trigonal YGeAsO6 in P-31c
functional: r2SCAN
volume: 11.3 Å³ per atom

tetragonal strontium zinc oxide in I-4m2
functional: r2SCAN
volume: 13.2 Å³ per atom
observed: SrZnO2 (Pnma): volume 13.90 Å³/atom (diffraction)

orthorhombic InSbSe3 in Pnma
functional: HSE06+D3
volume: 25.5 Å³ per atom

tetragonal silicon disulfide in P-4m2
functional: r2SCAN+rVV10
volume: 21.1 Å³ per atom
observed: SiS2 (I-42d): volume 21.34 Å³/atom (diffraction)

TlCo4NbO7 in P63mc
functional: r2SCAN+U
volume: 12.7 Å³ per atom

tetragonal Al2SiO5 in I4_1/amd
functional: HSE06
volume: 9.9 Å³ per atom
observed: Al2SiO5 (P-1): volume 9.19 Å³/atom (diffraction)

monoclinic Sn3ZrO8 in P2/m
functional: r2SCAN
volume: 12.3 Å³ per atom

hexagonal WZnN2 in P6_3/mmc
functional: r2SCAN
volume: 9.8 Å³ per atom

hexagonal AgPt in P-6m2
functional: r2SCAN
volume: 16.1 Å³ per atom

Ba3Si4C2 in I4/mcm
functional: r2SCAN+rVV10
volume: 26.6 Å³ per atom

rhombohedral PtCo6TiHf6CaSb7As in R3m
functional: r2SCAN
volume: 19.2 Å³ per atom

monoclinic V3Mg3BaTlO12 in C2/c
functional: r2SCAN
volume: 13.1 Å³ per atom

monoclinic Ta5Bi3K8O24 in C2/m
functional: HSE06
volume: 15.3 Å³ per atom

tetragonal HgTe2 in P-42_1m
functional: r2SCAN+rVV10
volume: 33.6 Å³ per atom

orthorhombic Be2GeO4 in Pnma
functional: r2SCAN
volume: 9.1 Å³ per atom

Ta9Fe21Al10 in P4/nmm
functional: r2SCAN
volume: 12.6 Å³ per atom

monoclinic Pd2RhMn3 in C2/m
functional: r2SCAN
volume: 14.5 Å³ per atom

monoclinic barium molybdate in P2_1/c
functional: r2SCAN+U
volume: 17.6 Å³ per atom
observed: BaMoO4 (I41/a): volume 16.67 Å³/atom (298 K, diffraction)

cubic Sn6InZnCo12MnZr7 in F-43m
functional: r2SCAN
volume: 16.3 Å³ per atom

tetragonal FeCaC in P4_2/nnm
functional: r2SCAN
volume: 16.5 Å³ per atom

tetragonal ZrSc2Te2 in I4/mmm
functional: r2SCAN
volume: 27.4 Å³ per atom

orthorhombic ordered Hf1.5Zr0.5B3 in Amm2
functional: r2SCAN
volume: 11.2 Å³ per atom

monoclinic SbAsTe3 in C2/m
functional: r2SCAN+rVV10
volume: 31.5 Å³ per atom

tetragonal Be18Si5C14 in P-4m2
functional: r2SCAN
volume: 7.7 Å³ per atom

cubic Zr3MgC in Pm-3m
functional: r2SCAN
volume: 19.4 Å³ per atom

VCoSb in F-43m
functional: r2SCAN
volume: 16.4 Å³ per atom

Sc2RhTa3O6F12 in P-3
functional: r2SCAN+rVV10
volume: 13.6 Å³ per atom

Ta2O5 in C2/m
functional: HSE06
volume: 13.8 Å³ per atom
observed: Ta2O5 (Pmmm): volume 12.73 Å³/atom (diffraction)

V2C in P42/mnm
functional: r2SCAN
volume: 11.0 Å³ per atom
observed: V2C (Pbcn): volume 10.99 Å³/atom (diffraction)

rhombohedral CsTaW6SbO26N in R3
functional: r2SCAN+U
volume: 15.3 Å³ per atom

rhombohedral MgSb2I2 in R-3m
functional: r2SCAN+rVV10
volume: 35.5 Å³ per atom

cubic Al2K8O7 in Pa-3
functional: r2SCAN
volume: 17.6 Å³ per atom